{"formula": "NbBr₂F₂", "sg": "Immm, #71", "xc": "r2SCAN+D4", "magnetic moment [μB/atom]": 0.00}
{"formula": "KCaMg₃Bi₃", "sg": "P-6, #174", "xc": "r2SCAN+rVV10", "magnetic moment [μB/atom]": 0.00}
{"formula": "Na₅Li₂Hg", "sg": "P4/nmm, #129", "xc": "DFT (r2SCAN)", "density [g/cm³]": 2.32, "energy above competing phases [meV/atom]": 22, "cohesive energy [eV/atom]": 1.23, "states at Fermi level [per eV per atom]": 0.42}
{"formula": "Tl2PbZrS4", "sg": "C2/c", "experimental value": "volume 25.31 Å³/atom (296 K, diffraction)", "xc": "DFT (r2SCAN)", "volume [Å³/atom]": 26.0}
{"formula": "MgAu₂Al", "sg": "Fm-3m, #225", "xc": "DFT (r2SCAN)", "volume [Å³/atom]": 16.7}
{"formula": "CsPd5PbS2", "sg": "P4/mmm", "xc": "PBEsol, from the Fermi surface", "mean plasma frequency [eV]": 2.77}
{"formula": "CdZnGe2O6", "sg": "R3", "xc": "DFT (r2SCAN)", "hole mass in the heaviest direction [mₑ]": 5.91, "holes' distance to the next band at their edge [eV]": 0.32, "electrons' least distance to the next band, among the states near their edge [eV]": 3.79, "holes' least distance to the next band, among the states near their edge [eV]": 0.04}
{"formula": "ScOCl", "sg": "P-6m2, #187", "experimental value": "ScOCl (Pmmn): formation enthalpy -957.3 kJ/mol, or -3.307 eV/atom (298 K)", "xc": "r2SCAN+rVV10", "formation energy [eV/atom]": -3.08}
{"formula": "CaCoSi", "sg": "P4/nmm", "xc": "DFT (r2SCAN)", "volume [Å³/atom]": 18.2}
{"formula": "KHoTi₂O₆", "sg": "Pmc2₁, #26", "xc": "DFT (PBEsol)", "remark": "4f moments left out", "magnetic moment [μB/atom]": 0.00}
{"formula": "NaLi₂InP₂", "sg": "I-42d, #122", "xc": "DFT (r2SCAN)", "density [g/cm³]": 2.93, "energy above competing phases [meV/atom]": 37, "cohesive energy [eV/atom]": 2.86}
{"formula": "LiGeBr₃", "sg": "R3c, #161", "xc": "r2SCAN+rVV10, averaged at 300 K", "mean hole mass [mₑ]": 0.76}
{"formula": "NaMgSc(CN₂)F₄", "sg": "Pnma, #62", "xc": "HSE06, on the structure from r2SCAN", "electronic permittivity in HSE06": 2.46}
{"formula": "Li₂MgCl₄", "sg": "Pc, #7", "xc": "DFT (PBEsol)", "largest longitudinal piezoelectric stress coefficient [C/m²]": 0.36, "largest longitudinal piezoelectric strain coefficient [pC/N]": 28.7, "largest longitudinal piezoelectric voltage coefficient [mV m/N]": 529.2, "largest piezoelectric shear coefficient [pC/N]": 38.6, "hydrostatic piezoelectric coefficient [pC/N]": 5.7, "largest coupling of a longitudinal thickness vibration [%]": 15.5}
{"formula": "NZP-type CsZr₂(PO₄)₃", "experimental value": "density 3.72 g/cm³ (single crystal, directly measured density)", "xc": "r2SCAN+rVV10", "density [g/cm³]": 3.74, "energy above competing phases [meV/atom]": -45, "cohesive energy [eV/atom]": 6.20}
{"formula": "GdP₅", "sg": "P2₁/m, #11", "xc": "DFT (r2SCAN)", "largest atomic moment [μB]": 7.04, "magnetisation [T]": 0.00, "lead of parallel spins over the best other order [meV per magnetic atom]": -2}